Task: estimate the MACE-MPA-0 (machine-learned potential) result for Ba2AgO6I (Fm-3m, cubic).
Answer: average volume per atom 15.9 Å³/atom

Task: estimate the PET-OMAD-S+D3(BJ) (machine-learned potential) result for HfWO5 (C2, monoclinic) (at 8 GPa).
Answer: average volume per atom 11.2 Å³/atom

Task: estimate the PET-OMat-S (machine-learned potential) result for CrTiNbN3 (P-3m1, trigonal).
Answer: average volume per atom 9.8 Å³/atom

Q: What does PBE+U give for Ag5HgVO6 (P-31c)?
A: The average volume per atom is 14.3 Å³/atom.

Task: estimate the vdW-DF-cx result for hcp Mg (-0.8% biaxial strain in the (11-20) plane).
Answer: average volume per atom 22.6 Å³/atom
When unstrained Mg (P63/mmc) is measured, the volume is 23.79 Å³/atom (diffraction).

Task: estimate the r²SCAN result for Cs2RbBiF6 (Fm-3m, cubic) (+1.6% biaxial strain in the (001) plane).
Answer: average volume per atom 24.2 Å³/atom
In experiments on unstrained Cs2RbBiF6 (Fm-3m), the volume is 22.96 Å³/atom (diffraction).

Task: estimate the PBEsol result for BaCaTi2O6 (Fm-3m, cubic).
Answer: average volume per atom 12.0 Å³/atom

Task: estimate the PBE result for MgNbO3 (Pm-3m, cubic).
Answer: average volume per atom 12.7 Å³/atom